- CuPt-ordered GaAlAs2 (#160), uniaxial [0001] strain of -0.75%: GGA-PBE ΔE vs. the undeformed cell 0.509 meV atom⁻¹, uniaxial tensile stress (negative in compression) -0.914 GPa
- TlBr, sheet, +3.2% biaxial strain in its plane: r2SCAN meta-GGA ionisation energy 6.0 eV
- tetragonal Sn2CGe (#115): r2SCAN meta-GGA density of states within about 0.2 eV of the Fermi energy 0.094 states/eV per atom, G_VRH 46.66 GPa, modulus of elasticity (Hill average) 117.2 GPa, C11 142.4 GPa, C12 41.60 GPa, C13 55.83 GPa
- hexagonal YGa2 (#191): GGA-PBEsol cell volume per atom 20 Å3/atom; vs measured: volume 21.10 Å³/atom (diffraction)
- monoclinic Nb2Mo2Se5Te3 (#6): DFT-LDA (remark: doubtful: it includes the strain energy of another functional's geometry) E_f -0.6 eV per atom
- orthorhombic MnFeCo3Pt3 (#47): AM05 density of states within about 0.2 eV of the Fermi energy 1.397 states/eV per atom, spin polarization ratio near the Fermi energy 16.37 %, maximum atom-resolved spin moment 2.845 μB
- orthorhombic LiLaCdSb2 (#47): PET-OMat-S (machine-learned potential) lowest zone-centre optic mode frequency (negative when imaginary) 22.00 cm^-1
- trigonal Ba3SrNb2O9 (#164): GGA-PBEsol calculated bandgap 2.9 eV